Computed values

DFT-r2SCAN predicts that Mg2Hf2AsP3 [Pm, No. 6] (P = 3 GPa) (remark: without LO-TO splitting) has a highest phonon wavenumber at q = 0 (without LO–TO splitting) of 345 cm⁻¹.

DFT-r2SCAN gives Ti3Zn2In [Cmmm] (remark: without LO-TO splitting) a highest phonon wavenumber at q = 0 (without LO–TO splitting) of 261 cm⁻¹.

DFT-PBEsol predicts that AgAlS2 [P3m1, No. 156] ((11-20)-plane biaxial strain: +1.5%, cell clamped out of plane) (remark: without LO-TO splitting) has a highest phonon wavenumber at q = 0 (without LO–TO splitting) of 431 cm⁻¹.

GFN1-xTB (tight binding) gives GaAl5SbAs5 [P3m1, No. 156] ((0001)-plane biaxial strain: -4.5%, cell clamped out of plane) (remark: without LO-TO splitting) a highest phonon wavenumber at q = 0 (without LO–TO splitting) of 471 cm⁻¹.

DFT-PBEsol gives LaLuScCd3 [I4/mmm] (remark: without LO-TO splitting) a highest phonon wavenumber at q = 0 (without LO–TO splitting) of 179 cm⁻¹.

DFT-HSE06 predicts that KNa2P [Pmmn, No. 59] (+1.5% equibiaxial strain in (001)) (remark: without LO-TO splitting) has a highest phonon wavenumber at q = 0 (without LO–TO splitting) of 231 cm⁻¹.

DFT-r2SCAN predicts that SnHf2SiO8 [C2/m] (remark: doubtful: two programs disagree under PBEsol; without LO-TO splitting) has a highest phonon wavenumber at q = 0 (without LO–TO splitting) of 830 cm⁻¹.

vdW-DF2 predicts that ThCr2Si2-type LaCo2P2 [I4/mmm] (at 6 GPa) (remark: without LO-TO splitting) has a highest phonon wavenumber at q = 0 (without LO–TO splitting) of 354 cm⁻¹. In the lab, LaCo2P2 (I4/mmm) at ambient pressure shows a highest zone-centre phonon of 347.6 cm⁻¹ (single crystal, Raman).

rVV10 predicts that Zr2TiSe4S2 [C2/m, No. 12] (remark: without LO-TO splitting) has a highest phonon wavenumber at q = 0 (without LO–TO splitting) of 308 cm⁻¹.

DFT-PBEsol predicts that Rb4HClBr2 [P2/m] (-3% uniaxial strain along [001]) (remark: without LO-TO splitting) has a highest phonon wavenumber at q = 0 (without LO–TO splitting) of 457 cm⁻¹.

DFT-r2SCAN predicts that Mg2HfO4 [Pbam] (remark: without LO-TO splitting) has a highest phonon wavenumber at q = 0 (without LO–TO splitting) of 737 cm⁻¹.

DFT-HSE06 gives Ta2Pd [P4/nmm] (remark: without LO-TO splitting) a highest phonon wavenumber at q = 0 (without LO–TO splitting) of 197 cm⁻¹.

DFT-HSE06 gives Ba3Sb2O8 [R-3m, No. 166] (-1.2% equibiaxial strain in (0001)) (remark: without LO-TO splitting) a highest phonon wavenumber at q = 0 (without LO–TO splitting) of 791 cm⁻¹.

DFT-PBEsol predicts that RuPtP [F-43m] (remark: without LO-TO splitting) has a highest phonon wavenumber at q = 0 (without LO–TO splitting) of 327 cm⁻¹.

DFT-HSE06 gives LaZnPO [R-3m, No. 166] (-3% [11-20] uniaxial strain) (remark: without LO-TO splitting) a highest phonon wavenumber at q = 0 (without LO–TO splitting) of 421 cm⁻¹.

AM05 predicts that RbHS [Cmcm, No. 63] (P = 6 GPa) (remark: without LO-TO splitting) has a highest phonon wavenumber at q = 0 (without LO–TO splitting) of 2601 cm⁻¹.